DFT results

Q: What does PBE+D3(BJ) give for Sb<sub>2</sub>SeSI<sub>2</sub> (No. 26)?
A: The mean S–neighbor distance (3 nearest neighbors) is 2.638 Å.

Q: What does RPBE give for Pb<sub>2</sub>Si<sub>3</sub>CGe<sub>4</sub> (No. 8) (remark: doubtful: it includes the strain energy of another functional's geometry)?
A: The formation energy per atom is 0.35 eV atom⁻¹.

Q: What does LDA give for a Se substitutional on Cl (site 1 of 2) in Rb<sub>4</sub>HCl<sub>3</sub> (No. 123) (1 in every 12 substituted) (remark: doubtful: it includes the strain energy of another functional's geometry)?
A: The energy of substitution is 3.92 eV.

Task: estimate the Tersoff (force field) result for SiGe (No. 36).
Answer: volume per atom 21.3 A^3/atom

Experimentally, bulk InSe (P63/mmc) has a band gap of 1.34 eV (single crystal, 17 K, optical absorption edge).
Q: What does HSE06@PBE give for a 2D sheet of beta-InSe (1-layer-thick film)?
A: The computed smallest direct gap is 2.436 eV.

Task: estimate the PBE result for a (010)-oriented film of InI (~12 Å thick, outermost In replaced by Na).
Answer: computed band gap E<sub>g</sub> 1.42 eV

Q: What does PBEsol give for GeSiN2O (Cm) (under -2.25% of biaxial strain in the (100) plane (on the ordered crystal's own axes))?
A: The unit cell dimension a is 10.19 Å, the lattice parameter b is 2.916 Å and the lattice constant c is 4.672 Å.

Task: estimate the PBEsol result for the (010) surface of Cu2GeSe3 (Cc) (17.6 Å film).
Answer: valence band maximum below the vacuum level 4.84 eV

Q: What does PBE give for HfSnSe<sub>4</sub> (No. 7)?
A: The volume per atom is 24.6 A^3/atom.

Q: What does PBE give for a vanadium substitutional on Ta (site 1 of 3) in Zr<sub>2</sub>Ta<sub>5</sub>C<sub>7</sub> (No. 2) (1 in every 10 substituted)?
A: The electronic DOS in a window of about ±0.4 eV centered on the Fermi energy is 0.320 states/eV per atom.

Task: estimate the LDA result for a neutral C monovacancy (next to 6 Ti) in HfTi<sub>3</sub>C<sub>2</sub>N<sub>2</sub> (No. 25) (32-atom simulation cell).
Answer: electronic DOS in a window of about ±0.4 eV centered on the Fermi energy 0.310 states/eV per atom

Task: estimate the SevenNet-0 (machine-learned potential) result for W substituting for Ti in Zr3Ti2Si3 (P63/mcm) (1 in 8).
Answer: energy of substitution 0.57 eV